According to DFT (PBEsol), Zn2SSe in P3m1 (+0.5% uniaxial strain along [0001]) has a calculated VBM–CBM gap of 1.3 eV. At the HSE06@PBE level, MgCdSSe in P3m1 (-2.4% biaxial strain in the (10-10) plane, other dimensions held) shows a calculated VBM–CBM gap of 2.3 eV. At the HSE06 hybrid DFT level, TaNbV2O10 in Pm (+1.2% biaxial strain in the (100) plane) shows a calculated VBM–CBM gap of 3.1 eV. At the GW (G₀W₀@PBE) level, hexagonal ordered W<sub>0.5</sub>Mo<sub>0.5</sub>Se<sub>2</sub> in P-6m2 (biaxially strained by -0.8% in the (0001) plane) (remark: doubtful) shows a calculated VBM–CBM gap of 1.2 eV. Experimentally, W0.5Mo0.5Se2 (monolayer, P63/mmc) has an optical gap of 1.57 eV (monolayer, 300 K, photoluminescence). At the r2SCAN meta-GGA level, LaMnSi in P4/nmm (spins ferromagnetic) shows a calculated VBM–CBM gap of 0.0 eV. At the HSE06@PBE level, SiC in F-43m (on the lattice of GeC) shows a calculated VBM–CBM gap of 2.3 eV. Experimentally, unstrained SiC (3C, F-43m) has a band gap of 2.3 eV (indirect). At the DFT-LDA level, rhombohedral TaNaSe<sub>3</sub> in R3c shows a calculated VBM–CBM gap of 0.6 eV. According to DFT (PBE), rhombohedral ordered LiTa<sub>0.5</sub>Nb<sub>0.5</sub>O<sub>3</sub> in R3 (+3.6% uniaxial strain parallel to [0001]) has a calculated VBM–CBM gap of 3.5 eV. According to WC, monoclinic Al<sub>3</sub>Cu<sub>3</sub>Ag<sub>2</sub> in C2/m has a calculated VBM–CBM gap of 0.0 eV. At the PBE+rVV10L level, NiTa2 in Fm-3m (+1.6% uniaxial strain along [001]) shows a calculated VBM–CBM gap of 0.0 eV. Experiment gives unstrained NiTa2 (C16, I4/mcm) a band gap of 0 eV (a metal, no gap). At the HSE06@PBE level, trigonal AlGa<sub>2</sub>P<sub>3</sub> in P3m1 (ordered P3m1 structure with 33% unlike-atom pairs) shows a calculated VBM–CBM gap of 2.2 eV. At the HSE06@PBE level, rhombohedral ZnCaSeTe in R3m (3 GPa) shows a calculated VBM–CBM gap of 1.4 eV.